Computed values

Formula & Space group & measured & Method & Result \\
\hline
CsCeCdSe3 & Cmcm & a = 4.388, b = 15.758, c = 11.424 Å (153 K, diffraction, on the paper's own axes) & rVV10 & a-axis lattice constant 4.434 Å; lattice parameter b 15.767 Å; lattice parameter c 11.511 Å \\
hexagonal Zn2Mo3O8 & #186 & a = 5.775, c = 9.915 Å (hexagonal) & r²SCAN+D3 & a-axis lattice constant 5.748 Å; lattice parameter c 9.882 Å \\
β-yttrium fluoride & - & a = 6.353, b = 6.85, c = 4.393 Å (diffraction, on the paper's own axes) & PBEsol & a-axis lattice constant 6.330 Å; lattice parameter b 6.840 Å; lattice parameter c 4.370 Å \\
monoclinic Na2Zn3(SeO3)4 & #15 & - & LAK & a-axis lattice constant 12.207 Å; lattice parameter b 6.750 Å; lattice parameter c 14.664 Å; ∠(a, c) 90.41 deg \\
tetragonal mercurous fluoride & #139 & a = 3.67, c = 10.9 Å (D3_1 type) & PBEsol & a-axis lattice constant 3.679 Å; lattice parameter c 10.879 Å \\
matlockite-type SrClF & P4/nmm & a = 4.126 Å (PbFCl type) & PBE & a-axis lattice constant 4.166 Å; lattice parameter c 7.055 Å \\
Sr2CuO2Cl2 & I4/mmm & a = 3.975, c = 15.618 Å (diffraction) & r²SCANh & a-axis lattice constant 3.956 Å; lattice parameter c 15.748 Å \\
monoclinic Tl2TeI6 & #14 & a = 7.765, b = 8.174, c = 13.756 Å (X-ray powder diffraction, on the paper's own axes) & HSE06 & a-axis lattice constant 7.955 Å; lattice parameter b 8.769 Å; lattice parameter c 13.739 Å; ∠(a, c) 124.63 deg \\
tetragonal CeCu2Si2 & #139 & a = 4.105, c = 9.933 Å (ThCr2Si2 type) & r²SCAN0 & a-axis lattice constant 4.101 Å; lattice parameter c 9.891 Å \\
monoclinic K3SmAs2S8 & #15 & - & optB86b-vdW & a-axis lattice constant 10.359 Å; lattice parameter b 18.586 Å; lattice parameter c 8.765 Å; ∠(a, c) 116.50 deg \\
hexagonal Ce7Ni3 & #186 & - & revPBE & a-axis lattice constant 9.657 Å; lattice parameter c 6.046 Å \\
cubic perovskite barium zirconate & - & a = 4.19 Å & r²SCAN & a-axis lattice constant 4.205 Å \\
L12 LaPd3 & #221 & a = 4.225 Å (diffraction) & r²SCANh & a-axis lattice constant 4.196 Å \\
alpha-bismuth oxide & - & a = 5.849, b = 8.164, c = 7.504 Å (alpha, monoclinic, 300 K, synchrotron powder XRD, on the paper's own axes) & RPBE & a-axis lattice constant 5.979 Å; lattice parameter b 8.878 Å; lattice parameter c 7.727 Å; ∠(a, c) 113.15 deg \\
monoclinic cerium phosphate & - & b = 7.016 Å (diffraction, on the paper's own axes) & r²SCAN0 & a-axis lattice constant 6.449 Å; lattice parameter b 7.016 Å; lattice parameter c 8.184 Å; ∠(a, c) 126.27 deg \\
tetragonal strontium carbide & #139 & a = 4.11 Å & HSE06+D3 & a-axis lattice constant 4.047 Å; lattice parameter c 6.735 Å \\
α-manganese sulfate & - & a = 5.267, b = 8.046, c = 6.848 Å (diffraction, on the paper's own axes) & r²SCAN+rVV10 & a-axis lattice constant 5.287 Å; lattice parameter b 7.990 Å; lattice parameter c 6.705 Å \\
AlB2-type yttrium disilicide & - & a = 3.85, c = 4.14 Å (diffraction) & r²SCAN+D3 & a-axis lattice constant 4.045 Å; lattice parameter c 3.970 Å \\
gamma-Ni31Si12 & - & a = 6.671, c = 12.288 Å (hexagonal, X-ray diffraction) & r²SCAN0 & a-axis lattice constant 6.567 Å; lattice parameter c 12.236 Å \\
indium arsenide & - & a = 6.06 Å (cubic) & BEEF-vdW & a-axis lattice constant 6.231 Å \\
Zr2Ga & I4/mcm & a = 6.708, c = 5.437 Å (diffraction) & B3LYP & a-axis lattice constant 6.767 Å; lattice parameter c 5.470 Å \\
hexagonal LaOs2 & #194 & a = 5.419, c = 9.083 Å (MgZn2 type (C14)) & revPBE+D3 & a-axis lattice constant 5.324 Å; lattice parameter c 9.134 Å \\
CsCl-type LuIr & - & a = 3.33 Å (CsCl type) & PBE+D3 & a-axis lattice constant 3.323 Å \\
Heusler Pd2ZrIn & - & a = 6.553 Å (polycrystal, powder X-ray diffraction) & vdW-DF2 & a-axis lattice constant 6.807 Å \\